{"formula": "TiAl2", "sg": "Cmcm", "case": "(0 0 1)-oriented surface, 9.4 Å thick film", "xc": "DFT-LDA", "work function [eV]": 4.4}
{"formula": "ordered Mg0.5Cd0.5Te", "sg": "R3m", "case": "vanadium at the Cd position, biaxially strained by +0.75% in the (0001) plane ({111} in cubic notation), 14.3% replaced by vanadium", "xc": "DFT (PBE)", "net spin magnetic moment per cell [μ_B]": 3, "largest on-site spin moment [μ_B]": 2.378}
{"formula": "YNi2Si2", "sg": "I4/mmm", "case": "(1 0 0)-oriented surface, 7.9 Å thick film", "xc": "DFT (PBE)", "remark": "doubtful: it includes the strain energy of another functional's geometry", "surface formation energy [J m-2]": 1.8}
{"formula": "Ca2Ti2MnO8", "sg": "C2/m", "case": "(1 1 0)-oriented surface, 5.2 Å thick film", "xc": "optB88-vdW", "electron affinity [eV]": 3.8}
{"formula": "BaSrTiSnO6", "sg": "I-4", "xc": "DFT (PBE)", "effective mass of electrons [m_0]": 0.52}
{"formula": "α-zirconium", "sg": "P63/mmc", "xc": "r2SCAN meta-GGA", "density of states within about 0.2 eV of the Fermi energy [states/eV per atom]": 0.853, "average Fermi velocity [10⁵ m/s]": 3.376}
{"formula": "AlBNP", "sg": "P-6m2", "case": "C_N center, 1 in every 12 substituted", "xc": "HSE03", "calculated largest gap near EF [eV]": 0.967, "calculated HOMO-LUMO gap [eV]": 0.967, "net spin magnetic moment per cell [μ_B]": 1, "largest on-site spin moment [μ_B]": 0.303}
{"formula": "Ru3CoAl6", "sg": "P3m1", "xc": "MS2", "density of states within about 0.4 eV of the Fermi energy [states/eV per atom]": 0.546}
{"formula": "InGa5N6", "sg": "R3", "case": "Ni_Ga center (site 3 of 3), 1 in every 10 substituted", "xc": "DFT (PBEsol)", "a-axis length [angstrom]": 5.602, "c [angstrom]": 15.81, "⟨d⟩ from the doped site to its 4 NNs [angstrom]": 1.934, "atomic volume change ΔΩ/Ω0 [%]": -0.375}
{"formula": "L12 Fe3Ga", "xc": "DFT-LDA", "density of states within about 0.4 eV of the Fermi energy [states/eV per atom]": 0.797, "spin polarisation near the Fermi level [%]": -18.69, "largest on-site spin moment [μ_B]": 2.178, "observed": "Fe3Ga (Fm-3m): ordered moment 2.18 μB (for Fe, 298 K, site D)"}
{"formula": "TiVS4", "sg": "P2/m", "case": "freestanding sheet, layer count 1", "xc": "DFT-LDA", "remark": "doubtful", "largest on-site spin moment [μ_B]": 0.001, "spin polarisation near the Fermi level [%]": 12.77}
{"formula": "InAs (indium arsenide)", "case": "film, in (110) orientation,, about 9 Å thick, with antimony in place of the outermost arsenic", "xc": "WC", "ionization energy [eV]": 4.4}
{"formula": "NiCu3", "sg": "Pmmm", "case": "(110) surface, 8.2 Å film", "xc": "EAM (force field)", "surface formation energy [J m-2]": 2.2}
{"formula": "In2GaAsSb2", "sg": "P3m1", "case": "(11-20) surface, 9.0 Å film", "xc": "DFT (PBE)", "ionization energy [eV]": 4.7}
{"formula": "ScNbO4 (scandium niobate)", "sg": "Pc", "xc": "DFT-LDA", "cell volume per atom [Å³/atom]": 10}
{"formula": "NiFe", "sg": "R-3m", "xc": "DFT (PBEsol)", "density of states within about 0.4 eV of the Fermi energy [states/eV per atom]": 1.081, "spin polarisation near the Fermi level [%]": -38.05, "largest on-site spin moment [μ_B]": 2.424, "observed": "Fe0.5Ni0.5 (alloy, Fm-3m): ordered moment 2.54 μB (single crystal, for Fe, 300 K, disordered, neutron scattering)"}
{"formula": "RuIr", "sg": "P-6m2", "case": "neutral Ru vacancy, 36-atom cell, Ru-rich", "xc": "DFT-LDA", "formation enthalpy [eV]": 2.0}
{"formula": "ordered CdBeS1.5Te0.5", "sg": "P3m1", "case": "Cd_Be (q = 0) center (site 1 of 2), 32-atom supercell, elemental reference states", "xc": "PET-MAD-S 1.6 (machine-learned potential)", "formation enthalpy [eV]": 0.2}
{"formula": "zinc-blende InP", "sg": "F-43m", "case": "(110) surface, 16.6 Å film", "xc": "HSE06@PBE", "ionization energy [eV]": 5.6, "observed": "ionisation energy 5.69 eV ((110) face, photoelectric threshold)"}
{"formula": "Hf (hafnium)", "sg": "Fm-3m", "case": "(1 1 0)-oriented surface, 9.4 Å thick film", "xc": "DFT (PBEsol)", "mean nearest-neighbor separation [angstrom]": 2.996, "film thickness (nucleus to nucleus) [angstrom]": 7.503, "shortest interatomic contact [angstrom]": 2.968}
{"formula": "ordered KPbP0.5Sb0.5", "sg": "P3m1", "case": "(11-20)-oriented surface, 4.4 Å thick film", "xc": "HSE06@PBE", "electron affinity [eV]": 2.6}
{"formula": "ordered GaTe0.25Se0.5S0.25", "sg": "P3m1", "xc": "PBE+D3(BJ)", "a-axis length [angstrom]": 3.817, "c [angstrom]": 15.97}
{"formula": "CuAu-ordered In0.5Ga0.5Sb", "case": "Li_i (q = 0) center, 32-atom supercell, elemental reference states", "xc": "DFT (PBE)", "remark": "doubtful: it includes the strain energy of another functional's geometry", "formation enthalpy [eV]": -0.3}
{"formula": "C5Si3", "sg": "P3m1", "xc": "rev-vdW-DF2", "calculated bandgap [eV]": 1.4}